Calculated properties

* chalcopyrite lithium gallium telluride, geometry optimized at the r²SCAN+rVV10 level: r²SCAN+rVV10 with independent particles and HSE06's gap, where absorption reaches 1 per μm (remark: by direct transitions alone, 0.25 eV above the indirect gap) theoretical optical band gap 2.75 eV [expt.: band gap = 2.41 eV (chalcopyrite, single crystal, 298 K)]
* orthorhombic gadolinium orthoferrite: HSEsol theoretical electronic band gap 3.5 eV [expt.: band gap = 2.21 eV (powder, UV-vis absorption)]
* RbTiO(PO$_4$) (rubidium titanyl phosphate) in #33: AM05 cell volume per atom 14 A^3/atom [expt.: volume = 14.00 Å³/atom (diffraction)]
* CdGdCsSe$_3$ in #63, geometry optimized at the r²SCAN+rVV10 level: HISS theoretical minimum direct band gap 3.51 eV [expt.: band gap = 2.54 eV (single crystal, (001) face)]